compound	space group	case	method	result	measured
BaTiO3	Amm2	Se substituting for Ti, 1 in 6	PBEsol	lattice parameter along the a axis 4.030 Å; b 5.688 Å; cell length c 5.729 Å; average nearest-neighbor distance at the 6-coordinate dopant site 2.098 Å; volume change per atom 3.502 %	-
ordered InP0.5As0.5	Pm, monoclinic	-	r2SCAN	lattice parameter along the a axis 7.355 Å; b 4.248 Å; cell length c 10.39 Å	-
AuAl7	Fm-3m, cubic	Ge incorporated on the Al sublattice (next to 12 Al), site fraction 1/56	r2SCAN	lattice parameter along the a axis 7.984 Å; average nearest-neighbor distance at the 12-coordinate dopant site 2.837 Å; volume change per atom 0.094 %	-
TaMo3	P4/nmm, tetragonal	-	r2SCAN	lattice parameter along the a axis 3.177 Å; cell length c 12.81 Å	-
Ti2Mo6Al	C2/m	-	r2SCAN	lattice parameter along the a axis 13.14 Å; b 4.438 Å; cell length c 5.200 Å; calculated density 8.230 g/cm^3; mean nearest-neighbour distance 2.668 Å; β angle of the conventional unit cell 111.6 °	-
InAl2P2Sb	Imm2, orthorhombic	-	r2SCAN	lattice parameter along the a axis 4.104 Å; b 4.145 Å; cell length c 17.52 Å	-
In7GaAs7Sb	Cm, monoclinic	Zn incorporated on the In sublattice (site 1 of 5), site fraction 1/14	r2SCAN	lattice parameter along the a axis 12.20 Å; b 8.535 Å; cell length c 8.613 Å; average nearest-neighbor distance at the 4-coordinate dopant site 2.518 Å; volume change per atom -1.605 %	-
Zr3TiSeTe7	P3m1	-	r2SCAN+D3(BJ)	lattice parameter along the a axis 3.908 Å; cell length c 26.37 Å	-
MnAgAl2	P4/mmm	Re substituting for Mn, 1 in 8	r2SCAN	lattice parameter along the a axis 2.818 Å; cell length c 7.543 Å; average nearest-neighbor distance at the 12-coordinate dopant site 2.706 Å; volume change per atom 0.150 %	-
Y4Pd3Ge	Pmm2, orthorhombic	-	r2SCAN	lattice parameter along the a axis 3.900 Å; b 4.340 Å; cell length c 10.71 Å	-
Sc3ZnGa2	P-3m1, trigonal	Sn incorporated on the Ga sublattice (site 2 of 3), site fraction 1/12	r2SCAN	lattice parameter along the a axis 4.736 Å; cell length c 11.61 Å; average nearest-neighbor distance at the 8-coordinate dopant site 2.967 Å; volume change per atom 1.254 %	-
CaBi	-	(10-10) film, about 13 Å thick	PBEsol	lattice parameter along the a axis 4.846 Å; b 6.633 Å; mean nearest-neighbour distance 3.187 Å; distance between the outermost atomic planes 10.45 Å	-
wurtzite indium monoantimonide	-	-	PBEsol	lattice parameter along the a axis 4.596 Å; cell length c 7.577 Å	InSb (P63mc): a = 4.571, c = 7.522 Å (nanostructure, X-ray diffraction)
Au8AgZn5	I-4, tetragonal	Mg incorporated on the Zn sublattice (site 1 of 2), site fraction 1/10	r2SCAN	lattice parameter along the a axis 7.817 Å; cell length c 7.938 Å; average nearest-neighbor distance at the 8-coordinate dopant site 2.709 Å; volume change per atom 0.886 %	-
LiAlO2	I41/amd	-	HSE06	lattice parameter along the a axis 3.861 Å; cell length c 8.314 Å; calculated density 3.532 g/cm^3; mean nearest-neighbour distance 1.892 Å; shortest interatomic distance d_min 1.876 Å	a = 3.887, c = 8.3 Å (powder, diffraction), density 3.51 g/cm³ (δ)
CsLiTeCl6	P312	-	PBEsol	lattice parameter along the a axis 6.593 Å; cell length c 7.681 Å; calculated density 2.758 g/cm^3; mean nearest-neighbour distance 2.640 Å; average distance from Cl to its 2 nearest neighbors 2.548 Å	-